Al1 B3 N4 (space group Pmm2, no. 25) | PET-MAD-S 1.6+D3(BJ) (machine-learned potential) | V/N 10.9 Å³/atom
titanium tungsten oxide TiWO5 (space group Amm2, no. 38), +1.5% uniaxial strain along [001] | PET-OMat-S (machine-learned potential) | V/N 13.6 Å³/atom
nickel selenide (NiSe) (space group Fm-3m, no. 225), +1.5% biaxial strain in the (001) plane | PW91 | V/N 15.9 Å³/atom; vs measured: unstrained NiSe (P63/mmc): volume = 15.55 Å³/atom (diffraction)
Li2NbAsO6 (space group R3) | GGA-PBE | V/N 10.7 Å³/atom